First-principles data

| formula | space group | case | experiment | functional | remark | V/N [Å³/atom] |
|---|---|---|---|---|---|---|
| orthorhombic ordered In0.5Ga0.5N | Pmn21 | - | - | GFN1-xTB (tight binding) | - | 14.9 |
| monoclinic Zn3Bi2S2Cl8 | C2/m | -1.5% biaxial strain parallel to (001) | - | MACE-MPA-0+D3(BJ) (machine-learned potential) | - | 23.3 |
| monoclinic TlCu7O4 | P2/m | - | - | DFT (r2SCAN) | - | 14.5 |
| Zintl phase NaIn | - | - | volume = 24.63 Å³/atom (diffraction) | MACE-MPA-0 (machine-learned potential) | - | 25.9 |
| hexagonal NaLiS | P63/mmc | - | - | DFT (r2SCAN) | - | 17.7 |
| monoclinic AgCu2Al3O6 | C2/m | -1% biaxial strain parallel to (001) | - | DFT (PBEsol) | - | 10.2 |
| monoclinic ordered Sn0.25Si0.75O2 | C2/m | -3% axial strain in the [010] direction | - | DFT (PBEsol) | - | 8.8 |
| CsCl-type caesium bromide | Pm-3m | - | - | PET-MAD-S 1.6 (machine-learned potential) | - | 40.4 |
| face-centered cubic copper | - | - | volume = 11.58 Å³/atom (diffraction) | DFT (r2SCAN) | - | 11.6 |
| rhombohedral Cd2Zn2S3Se | R3m | - | - | DFT (r2SCAN) | - | 23.2 |
| tetragonal lead(IV) fluoride | I4/mmm | at 2 GPa | PbF4 (I4/mmm) at ambient pressure: volume = 14.48 Å³/atom (diffraction) | PBE+D3(BJ) | - | 14.4 |
| hexagonal Li2CdSn | P-6m2 | - | - | DFT (r2SCAN) | - | 21.0 |
| tetragonal LiPdGa2 | P4/mmm | ordered, space group P4/mmm, 67% unlike pairs | LiPdGa2 (Fm-3m): volume = 13.87 Å³/atom (diffraction) | DFT (r2SCAN) | - | 14.3 |
| GeScSb3S7 | P3m1 | -1% uniaxial strain along [0001] | - | r2SCAN+rVV10 | - | 22.7 |
| orthorhombic Sr2Mn2O5 | Pbam | +0.75% biaxial strain parallel to (010) | unstrained Sr2Mn2O5 (Pbam): volume = 12.58 Å³/atom (diffraction) | MACE-MPA-0 (machine-learned potential) | not the ground state | 13.4 |
| monoclinic HfZrGe2O8 | Pm | - | - | SevenNet-0 (machine-learned potential) | - | 11.7 |
| BaSr2Zr3O9 | P4/mmm | - | - | MACE-MPA-0+D3(BJ) (machine-learned potential) | - | 14.8 |
| trigonal HfMoN2 | P-3m1 | +2% biaxial strain parallel to (11-20) | - | DFT (PBE) | - | 11.3 |
| In5SbAs4 | Cm | - | - | GFN1-xTB (tight binding) | - | 29.3 |
| PdAg3 | I4/mmm | -1.5% uniaxial strain along [001] | - | PET-OMat-S (machine-learned potential) | - | 17.0 |
| CuPt-ordered Ga0.5Al0.5As | - | - | - | PET-OMAD-S+D3(BJ) (machine-learned potential) | - | 22.1 |
| full-Heusler MnFe2Ge | - | - | - | DFT (PBE) | not the ground state | 11.5 |
| monoclinic Ge9SnSi2 | Cm | +3% axial strain in the [010] direction | - | DFT (r2SCAN) | - | 23.6 |
| hexagonal TaWS2Se2 | P-6m2 | +3% biaxial strain parallel to (0001) | - | r2SCAN+D3(BJ) | - | 21.0 |